Simulation summary

KNaSO<sub>4</sub> [I-4, #82] by HSE06 -> average volume per atom 16.6 Å³/atom; vs measured: KNaSO4 (P3m1): volume = 13.96 Å³/atom (diffraction)
TiVN2 [I41/amd] by r²SCAN -> shear modulus 184 GPa, tensile modulus 453 GPa
NiAs-type molybdenum mononitride [P6<sub>3</sub>/mmc, #194] by r²SCAN -> calculated E<sub>gap</sub> 0.00 eV; vs measured: MoN (P63mc): band gap = 0 eV (a metal, no gap)
bismuth orthoborate (BiBO<sub>3</sub>) [R3m, #160] by HSE06+D3 -> E<sub>f</sub> -1.86 eV atom⁻¹
Ca<sub>3</sub>SiN<sub>3</sub> [R-3, #148] by r²SCAN -> bulk modulus 91 GPa
Lu<sub>3</sub>S<sub>4</sub> [Pm-3m, #221] by GGA-PBE -> density 7.05 g/cc, E<sub>hull</sub> (compound itself excluded from the hull) 67 meV per atom, cohesive energy (E<sub>coh</sub>) 5.44 eV atom⁻¹, density of states at the Fermi level 0.19 per eV per atom
SnS<sub>2</sub>O<sub>7</sub> [Cc, #9] by GGA-PBE -> E<sub>f</sub> -1.26 eV atom⁻¹
titanium orthosilicate (TiSiO<sub>4</sub>) [Imm2, #44] by HSE06 -> calculated direct band gap 5.84 eV, density 1.71 g/cc, E<sub>hull</sub> (compound itself excluded from the hull) 44 meV per atom
Li<sub>4</sub>GdCd<sub>4</sub> [I4/mmm, #139] by r²SCAN -> density 5.88 g/cc, E<sub>hull</sub> (compound itself excluded from the hull) 24 meV per atom, cohesive energy (E<sub>coh</sub>) 1.86 eV atom⁻¹, density of states at the Fermi level 0.48 per eV per atom
Tl<sub>3</sub>TmTe<sub>6</sub> [Cm, #8] by r²SCAN+rVV10 -> shear modulus 17 GPa, tensile modulus 42 GPa
Th<sub>3</sub>Ge<sub>2</sub> [P4/mbm, #127] by r²SCAN -> average volume per atom 26.6 Å³/atom; vs measured: volume = 26.51 Å³/atom (diffraction)
Ni<sub>2</sub>Mn<sub>3</sub>F<sub>10</sub> [C2/m, #12] by r²SCAN+U -> calculated E<sub>gap</sub> 3.31 eV
sodium hexafluorobismuthate [R-3, rhombohedral] by HSE06 -> calculated direct band gap 5.39 eV
NiVF<sub>8</sub> [P2/c, #13] by r²SCAN+U -> magnetization M 0.00 μB/atom
Li3Ni4O8 [R-3] by r²SCAN+U -> average volume per atom 8.9 Å³/atom
YNiBi<sub>2</sub> [P4/nmm, #129] by r²SCAN -> magnetization M 0.00 μB/atom